Benchmark for UMoC2 (Pnma)

### Volume
| source | value | notes |
|---|---|---|
| MACE-MPA-0 (machine-learned potential) | 12.63 Å³/atom | calculated |
| PBEsol | 12.18 Å³/atom | calculated |
| PET-OMat-S (machine-learned potential) | 12.5 Å³/atom | calculated |
| r2SCAN+D3(BJ)-ATM | 12.41 Å³/atom | calculated |
| PBE | 12.53 Å³/atom | calculated |
| r²SCAN | 12.68 Å³/atom | calculated |
| experiment | 12.54 Å³/atom | diffraction |

### Thermal expansion at 300 K
| source | value | notes |
|---|---|---|
| r²SCAN | 5.7 10⁻⁶/K | calculated |
| PBEsol | 4.9 10⁻⁶/K | calculated |
| r2SCAN, quasi-harmonic to first order | 5.5 10⁻⁶/K | calculated |
| PBEsol, quasi-harmonic to first order | 4.9 10⁻⁶/K | calculated |
| experiment | 8.6 10⁻⁶/K | neutron diffraction |